{"compound": "zinc-blende BP", "space_group": "F-43m", "system": "(331) surface", "method": "DFT-r2SCAN", "remark": "may be polar", "surface energy per unit area [J/m²]": 2.42}
{"compound": "CaMnC", "space_group": "P4/nmm", "method": "DFT-r2SCAN", "theoretical density [g/cc]": 3.62, "decomposition energy (negative if stable) [meV per atom]": 54, "E_coh [eV per atom]": 4.41, "DOS at EF [per eV per atom]": 0.24}
{"compound": "double perovskite Ba₂NiO₆Os", "method": "DFT-r2SCAN", "theoretical density [g/cc]": 7.93, "decomposition energy (negative if stable) [meV per atom]": -16, "E_coh [eV per atom]": 5.45, "DOS at EF [per eV per atom]": 0.62}
{"compound": "trirutile CoO₆Ta₂", "method": "DFT-HSE06", "calculated Eg [eV]": 3.97, "measured": "optical gap 3.22 eV (taking the gap as direct, at an unstated temperature, by diffuse reflectance, on a powder)"}
{"compound": "Ba₅Pd₆", "space_group": "Cmmm, no. 65", "method": "DFT-r2SCAN", "formation energy [eV per atom]": -0.57}
{"compound": "Al₇MoO₄₈W₁₂", "space_group": "P1, no. 1", "method": "DFT-r2SCAN", "modulus of elasticity in shear [GPa]": 38, "elastic modulus [GPa]": 89}
{"compound": "AgCuGaInTe₄", "space_group": "I4̄, no. 82", "method": "r2SCAN+rVV10", "bulk elastic modulus [GPa]": 51}
{"compound": "CaF₆Pt", "space_group": "R3̄, no. 148", "method": "DFT-r2SCAN", "theoretical density [g/cc]": 4.95, "decomposition energy (negative if stable) [meV per atom]": -96, "E_coh [eV per atom]": 4.22, "measured": "density 4.86 g/cm³ (LiSbF6 type, powder)"}